DD-RSH-CAM gives a neutral vacant In site (6-fold site) in ordered Cd0.5Zn0.5In2O4 [C2/m, No. 12] (28-atom cell) (remark: doubtful) a calculated maximum bandgap in the neighbourhood of the Fermi energy of 0.651 eV and a calculated E_LUMO − E_HOMO of 0.000 eV.
optB86b-vdW gives ZrPbO3 [Imma, No. 74] a calculated maximum bandgap in the neighbourhood of the Fermi energy of 2.170 eV and a calculated E_LUMO − E_HOMO of 2.170 eV.
DD-RSH-CAM predicts that M-fergusonite NbLuO4 has a calculated maximum bandgap in the neighbourhood of the Fermi energy of 6.330 eV and a calculated E_LUMO − E_HOMO of 6.330 eV.
HSE06 gives a neutral vacant Al site (site 2 of 6) in Al3PAsSb [P1, No. 1] (48-atom cell) a calculated maximum bandgap in the neighbourhood of the Fermi energy of 0.956 eV and a calculated E_LUMO − E_HOMO of 0.000 eV.
WC predicts that Na2BSO4F3 [P-1] has a calculated maximum bandgap in the neighbourhood of the Fermi energy of 6.013 eV and a calculated E_LUMO − E_HOMO of 6.013 eV.
PBE0 predicts that Sn2Sb2Te5 [P-3m1] has a calculated maximum bandgap in the neighbourhood of the Fermi energy of 0.980 eV and a calculated E_LUMO − E_HOMO of 0.980 eV.
r2SCAN predicts that substitutional Cd on the Ga site (site 2 of 2) in GaLiRb2F6 [R-3m, No. 166] (1 in 4) has a calculated maximum bandgap in the neighbourhood of the Fermi energy of 6.295 eV and a calculated E_LUMO − E_HOMO of 0.000 eV.
AM05 gives Au3NbTe4 [P-43m] a calculated maximum bandgap in the neighbourhood of the Fermi energy of 1.053 eV and a calculated E_LUMO − E_HOMO of 1.053 eV.
HSE06 predicts that substitutional Te on the Cl site (site 4 of 4) in CuLi3Cl4 [R3m, No. 160] (1 in 16) has a calculated maximum bandgap in the neighbourhood of the Fermi energy of 3.055 eV, a calculated E_LUMO − E_HOMO of 0.000 eV, a total spin moment ms of the cell of 1 Bohr magnetons and a largest atomic spin magnetic moment of 0.477 Bohr magnetons.
HSEsol gives a two-dimensional crystal of InSbSe a calculated maximum bandgap in the neighbourhood of the Fermi energy of 1.937 eV and a calculated E_LUMO − E_HOMO of 1.937 eV.
DD-RSH-CAM predicts that orthorhombic SiS2 [Ibam, No. 72] has a calculated maximum bandgap in the neighbourhood of the Fermi energy of 5.147 eV and a calculated E_LUMO − E_HOMO of 5.147 eV.
HSE06 predicts that titanite-type CaGe2O5 [C2/c, No. 15] has a calculated maximum bandgap in the neighbourhood of the Fermi energy of 4.607 eV and a calculated E_LUMO − E_HOMO of 4.607 eV.
LDA predicts that P substituting for Sb in paraelectric SbSI [Pnma] (1 in 8) has a calculated maximum bandgap in the neighbourhood of the Fermi energy of 1.432 eV and a calculated E_LUMO − E_HOMO of 1.432 eV. In the lab, undoped SbSI (Pnma) shows a band gap of 1.88 eV.
HSE06 predicts that substitutional Cd on the In site in ZnGaInO4 [R3m, No. 160] (1 in 4) has a calculated maximum bandgap in the neighbourhood of the Fermi energy of 2.419 eV, a calculated E_LUMO − E_HOMO of 0.000 eV, a total spin moment ms of the cell of 1 Bohr magnetons and a largest atomic spin magnetic moment of 0.177 Bohr magnetons. Measurements on undoped ZnGaInO4 (phase not stated) find a band gap of 3.4 eV.
TASK predicts that a neutral vacant Ca site in AgLaCa2F8 [I4/mmm, No. 139] (24-atom cell) has a calculated maximum bandgap in the neighbourhood of the Fermi energy of 6.049 eV and a calculated E_LUMO − E_HOMO of 0.944 eV.
MS-B86bl predicts that a neutral vacant Cd site in ordered Mg0.5Cd0.5Se0.5Te0.5 [Cc, No. 9] (32-atom cell) has a calculated maximum bandgap in the neighbourhood of the Fermi energy of 1.543 eV and a calculated E_LUMO − E_HOMO of 1.543 eV.